compound  symmetry  system  method  remark  highest-frequency Γ mode without LO–TO splitting [cm⁻¹]  expt.
rock salt gallium(II) telluride  -  -3% uniaxial strain parallel to [111]  optB88-vdW  without LO-TO splitting  83  unstrained GaTe (monoclinic layered, C2/m): highest zone-centre phonon 280 cm⁻¹ (300 K, Raman spectroscopy)
Cs2SN2  R-3m, No. 166  -  DFT (PBEsol)  without LO-TO splitting  2201  -